Computed values

compound; symmetry; case; theory; result; measured
ordered Ta0.75Nb0.25S1.75Se0.25; P3m1; -1.5% (0001) biaxial strain; PBE+D3(BJ); "lattice parameter a 3.269 Å; c 23.71 Å; density ρ 7.108 g/cm3; average nearest-neighbor distance 2.466 Å; minimum first-shell distance around Se 2.581 Å; longest Se bond length in the first coordination shell 2.581 Å"; -
HfO5W; Cm; -; PBEsol; "lattice parameter a 13.21 Å; lattice parameter b 3.835 Å; c 3.904 Å; density ρ 7.430 g/cm3; average nearest-neighbor distance 1.891 Å; β (conventional cell) 90.34 degrees"; -
ordered InP0.4As0.6; R3m; -; PBEsol; "lattice parameter a 4.244 Å; c 51.98 Å; density ρ 5.288 g/cm3; average nearest-neighbor distance 2.580 Å"; -
Cu2FeS4Sn; Fmm2; +3% (100) biaxial strain; LDA; "lattice parameter a 7.293 Å; lattice parameter b 7.764 Å; c 10.71 Å; density ρ 4.710 g/cm3; average nearest-neighbor distance 2.264 Å; minimum first-shell distance around Cu 2.264 Å"; unstrained Cu2FeS4Sn (stannite, I-42m): density = 4.4 g/cm³
ZrTa6C7; R-3m; -; PBEsol; "lattice parameter a 3.160 Å; c 54.22 Å; density ρ 13.40 g/cm3; average nearest-neighbor distance 2.227 Å; minimum first-shell distance around Ta 2.214 Å; longest Ta bond length in the first coordination shell 2.229 Å"; -
CuSb4AlTe8; C2/m; -; rev-vdW-DF2; "lattice parameter a 26.86 Å; lattice parameter b 4.239 Å; c 7.311 Å; density ρ 6.405 g/cm3; average nearest-neighbor distance 2.906 Å; β (conventional cell) 95.35 degrees"; -
Ag4GdLaSn4; P4mm; +2% (110) biaxial strain; PBEsol; "lattice parameter a 4.471 Å; c 12.00 Å; density ρ 8.333 g/cm3; average nearest-neighbor distance 2.838 Å; minimum first-shell distance around Ag 2.628 Å; longest Ag bond length in the first coordination shell 2.834 Å"; -
C2N2S2Sr; C2/c; -2% (001) biaxial strain; r2SCAN; "lattice parameter a 9.818 Å; lattice parameter b 6.477 Å; c 8.225 Å; density ρ 2.588 g/cm3; average nearest-neighbor distance 1.520 Å; minimum first-shell distance around S 1.616 Å"; C2N2S2Sr (C2/c): a = 9.855, b = 6.629, c = 8.196 Å (diffraction, on the paper's own axes)
ordered Ge0.5Sn0.25Si0.25O2; P1; -0.75% (001) biaxial strain; PBEsol; "lattice parameter a 5.136 Å; lattice parameter b 5.178 Å; c 8.774 Å; density ρ 3.432 g/cm3; average nearest-neighbor distance 1.716 Å; minimum first-shell distance around Sn 1.934 Å"; -
Bi2Ge2Te5; Cm; +1% (010) biaxial strain; PBE; "lattice parameter a 13.96 Å; lattice parameter b 6.190 Å; c 9.859 Å; density ρ 6.484 g/cm3; average nearest-neighbor distance 2.876 Å; minimum first-shell distance around Bi 2.957 Å"; unstrained Bi2Ge2Te5 (trigonal, P-3m1): density = 7.28 g/cm³ (87 K, calculated from lattice parameters)
Zr; Fm-3m; -; PBEsol; "lattice parameter a 4.465 Å; density ρ 6.807 g/cm3; average nearest-neighbor distance 3.157 Å"; Zr (hcp, P63/mmc): density = 6.49 g/cm³ (298 K)
Ag4Ge2Zr3; P-62m; -1% (0001) biaxial strain; PBE; "lattice parameter a 6.873 Å; c 4.132 Å; density ρ 8.353 g/cm3; average nearest-neighbor distance 2.711 Å; minimum first-shell distance around Ge 2.600 Å; longest Ge bond length in the first coordination shell 2.915 Å"; -
PtSn4-type IrSn4; -; -; PBEsol; "lattice parameter a 6.364 Å; lattice parameter b 11.31 Å; c 6.325 Å; density ρ 9.736 g/cm3; average nearest-neighbor distance 2.746 Å"; -
BaCo2O3; Cmmm; -; PBE+U; "lattice parameter a 4.287 Å; lattice parameter b 11.24 Å; c 3.962 Å"; -
HfSSe; P3m1; P3m1 order with 38% unlike pairs; PBE+D3(BJ); "lattice parameter a 3.657 Å; c 23.69 Å; density ρ 7.009 g/cm3; average nearest-neighbor distance 2.590 Å"; -
Cu2NiSn; F-43m; under 10 GPa pressure; PBE; "lattice parameter a 5.940 Å; density ρ 9.650 g/cm3; average nearest-neighbor distance 2.572 Å"; -
corundum-type In2O3; R-3c; -1.5% (0001) biaxial strain; PBEsol; "lattice parameter a 5.435 Å; c 14.79 Å; density ρ 7.309 g/cm3; average nearest-neighbor distance 2.119 Å; minimum first-shell distance around O 2.119 Å; longest O bond length in the first coordination shell 2.248 Å"; "unstrained In2O3 (hexagonal, R-3c): density = 7.311 g/cm³; unstrained In2O3 (rhombohedral, R-3c): a = 5.478, c = 14.51 Å"
O6Si2Ti; C2; +1% uniaxial strain parallel to [010]; r2SCAN; "lattice parameter a 9.303 Å; lattice parameter b 4.962 Å; c 5.643 Å; density ρ 2.551 g/cm3; average nearest-neighbor distance 1.641 Å; minimum first-shell distance around Ti 1.808 Å"; -
h-O3W; P6/mmm; -; PBEsol; "lattice parameter a 7.403 Å; c 3.808 Å; density ρ 6.390 g/cm3; average nearest-neighbor distance 1.905 Å; minimum first-shell distance around O 1.904 Å; longest O bond length in the first coordination shell 1.906 Å"; "a = 7.298, c = 3.899 Å (powder, diffraction); O3W (α): density = 7.29 g/cm³ (theoretical (fully dense) density)"
BiInS2Te; Imm2; at 1 GPa; PBE; "lattice parameter a 7.341 Å; lattice parameter b 7.465 Å; c 12.41 Å; density ρ 5.035 g/cm3; average nearest-neighbor distance 2.625 Å; minimum first-shell distance around S 2.516 Å"; -
Ni2Cu3Al; Pm; -; PBE; "lattice parameter a 4.364 Å; lattice parameter b 2.626 Å; c 12.60 Å; density ρ 7.703 g/cm3; average nearest-neighbor distance 2.506 Å; β (conventional cell) 90.34 degrees"; -
C5NNb2Ta2V2; Pm; +2% (001) biaxial strain; PBEsol; "lattice parameter a 5.136 Å; lattice parameter b 5.947 Å; c 4.987 Å; density ρ 9.074 g/cm3; average nearest-neighbor distance 2.087 Å; minimum first-shell distance around Nb 2.154 Å"; -
ordered Ga1.5Al0.5AsBi; Pm; +2% (001) biaxial strain; PBE; "lattice parameter a 7.601 Å; lattice parameter b 4.387 Å; c 7.453 Å; density ρ 5.713 g/cm3; average nearest-neighbor distance 2.592 Å; minimum first-shell distance around Al 2.611 Å"; -
F4KMnNa; Amm2; -; PBEsol; "lattice parameter a 5.874 Å; lattice parameter b 5.871 Å; c 12.49 Å; density ρ 2.976 g/cm3; average nearest-neighbor distance 2.154 Å"; -
AlInN3Sc; Cm; -1.2% (001) biaxial strain; PBEsol; "lattice parameter a 15.97 Å; lattice parameter b 3.074 Å; c 5.519 Å; density ρ 5.912 g/cm3; average nearest-neighbor distance 2.095 Å; minimum first-shell distance around N 1.998 Å"; -
Na2WO4; Fd-3m; -; PBEsol; "lattice parameter a 9.122 Å; density ρ 5.141 g/cm3; average nearest-neighbor distance 1.965 Å"; a = 9.13 Å (298 K, time-of-flight neutron powder diffraction)
TaW2ReSe8; Pmm2; +0.8% uniaxial strain along [001]; PBE+D3(BJ); "lattice parameter a 3.322 Å; lattice parameter b 12.45 Å; c 5.776 Å; density ρ 9.502 g/cm3; average nearest-neighbor distance 2.536 Å; minimum first-shell distance around Se 2.516 Å"; -
AgAl9CuIr; P4mm; +1.5% (001) biaxial strain; PBEsol; "lattice parameter a 3.990 Å; c 11.61 Å; density ρ 5.449 g/cm3; average nearest-neighbor distance 2.742 Å; minimum first-shell distance around Ag 2.822 Å; longest Ag bond length in the first coordination shell 2.895 Å"; -
Ge2SbScTe5; P3m1; -; rev-vdW-DF2; "lattice parameter a 4.215 Å; c 17.05 Å; density ρ 6.015 g/cm3; average nearest-neighbor distance 2.932 Å"; -
FeNi2Pt; Pmmm; -1.2% (001) biaxial strain; LDA; "lattice parameter a 2.551 Å; lattice parameter b 3.432 Å; c 5.238 Å; density ρ 13.34 g/cm3; average nearest-neighbor distance 2.457 Å; minimum first-shell distance around Pt 2.551 Å"; -
CoCu; Pmm2; -1.5% (001) biaxial strain; PBEsol; "lattice parameter a 2.436 Å; lattice parameter b 3.498 Å; c 7.577 Å; density ρ 9.450 g/cm3; average nearest-neighbor distance 2.432 Å; minimum first-shell distance around Cu 2.436 Å"; -
Mg7Dy13Co4; R3m; -; PBE; "lattice parameter a 9.501 Å; c 23.18 Å"; -